Simulation summary

[r2SCAN+U] K2NiO2 (Pa-3, no. 205): volume = 24 Å³ per atom; vs experimental value: K2NiO2 (I4/mmm): volume = 20.06 Å³/atom (diffraction)
[HSE06] ScSbSe3 (Pnma, no. 62): computed minimum direct band gap = 1.77 eV, computed band-gap energy (incl. SOC) = 1.66 eV, ρ_calc = 4.92 g/cm³, signed distance to the hull of all other phases (positive above) = -2 meV atom⁻¹
[PBEsol] TiPt6Sn (P4/mmm, no. 123): ρ_calc = 17.96 g/cm³, signed distance to the hull of all other phases (positive above) = 11 meV atom⁻¹, N(E_F) = 0.29 per eV per atom
[r²SCAN] NiAg5Al2 (P4/mmm, no. 123): volume = 16 Å³ per atom
[r2SCAN+rVV10] OsSi2 (P4/mmm, no. 123): ΔE_f = -0.2 eV atom⁻¹; vs experimental value: OsSi2 (Cmce): formation enthalpy = -24.6 kcal/mol (298 K)
[r²SCAN] Co3Mn10N13 (C2/m, no. 12): ΔE_f = -0.4 eV atom⁻¹
[harmonic phonons (r2SCAN+U, with PBEsol+U's Born charges)] KCoMn2O6 (P-31m, no. 162): r2SCAN+U frequency of the lowest zone-center optical mode (imaginary reported as negative) = 73 cm-1, r2SCAN+U maximum zone-center phonon frequency without the nonanalytic correction = 651 cm-1, wavenumber of the softest cell-doubling mode from r²SCAN+U (negative when imaginary) = 27 cm-1, frequency of the most unstable phonon mode from r²SCAN+U (negative, or 0 if all modes are stable) = 0 cm-1, maximum phonon frequency ω_max calculated with r²SCAN+U = 682 cm-1, average phonon frequency (r2SCAN+U) = 417 cm-1
[DD-r2SCANH] aragonite CaCO3 (Pnma): computed electronic band gap = 8.6 eV
[phonons alone in r2SCAN, at 300 K] CaCo2Si2 (I4/mmm, no. 139), spin-orbit: if heavy: resistivity due to phonon scattering at room temperature, calculated with the r2SCAN functional and any correction for spin-orbit interaction = 11.56 uOhm cm, electron MFP at room temperature (r²SCAN, incl. SOC correction if any) = 14.6 nm
[r2SCAN with the coupling to phonons] Ti4NbC3N2 (R-3m, no. 166), spin-orbit: if heavy: linear specific heat coefficient γ_el (r2SCAN, incl. any SOC correction) = 9.77 mJ/(mol K²)
[r2SCAN, quasi-harmonic to first order] TaFeCo4 (P3m1, no. 156): average linear CTE at room temperature (r2SCAN) = 7.5 ppm/K, linear thermal expansivity α averaged from 300 K to 1000 K using the r2SCAN meta-GGA = 7.9 ppm/K, r2SCAN Grüneisen parameter γ at room temperature = 1.41, (∂P/∂T)_V at room temperature (r2SCAN) = 4.50 MPa/K
[HSE06] PdPt3Si4S4 (R3, no. 146): computed electronic band gap = 1.6 eV